| crystal | symmetry | case | functional | remark | result | lab value |
|---|---|---|---|---|---|---|
| MnSiS$_{3}$ | - | isolated sheet | DFT-PBE | - | electronic DOS in a window of about ±0.2 eV centered on the Fermi energy 0.417 states/eV per atom; spin polarisation near the Fermi level -45.54 %; maximum site-projected spin moment 2.424 μB | - |
| GeTi$_{2}$O$_{6}$ | C222, No. 21 | - | DFT-PBE | doubtful | hole effective mass m$_{h}$* harmonically averaged over directions 2.346 m₀ | - |
| Cs$_{4}$BiTaF$_{12}$ | P$\bar{3}$m1, No. 164 | uniaxial strain ∥ [1$\bar{1}$00]: -2% | DFT-PBE | - | atomic volume 23.5 A^3/atom | - |
| Na$_{3}$SbO$_{3}$ | I$\bar{4}$3m, No. 217 | - | SevenNet-l3i5 (machine-learned potential) | - | formation enthalpy -1.57 eV per atom | - |
| L10 iron palladium | - | at a pressure of 10 GPa | DFT-PBE | - | electronic DOS in a window of about ±0.2 eV centered on the Fermi energy 0.628 states/eV per atom; mean Fermi velocity ⟨v$_{F}$⟩ 4.773 10⁵ m/s; spin polarisation near the Fermi level -57.64 %; maximum site-projected spin moment 2.955 μB | FePd (P4/mmm) at ambient pressure: ordered moment 3.01 μB (for Fe, extrapolated from room temperature to 0 K, by neutron diffraction) |
| ordered Ga$_{0.5}$Al$_{0.5}$N | Pm, No. 6 | - | MACE-MPA-0 (machine-learned potential) | - | atomic volume 11.2 A^3/atom | - |
| In$_{4}$AlP$_{4}$Bi | Cm, No. 8 | - | SevenNet-0 (machine-learned potential) | - | atomic volume 27.5 A^3/atom | - |
| Co2GeS2Se | P21 | - | DFT-PBEsol | - | unit cell dimension a 5.521 angstrom; lattice parameter b 5.518 angstrom; c lattice constant 5.530 angstrom; density 6.577 g/cm3; average distance from each atom to its closest neighbor 2.243 angstrom; lattice angle β of the conventional cell 91.50 ° | - |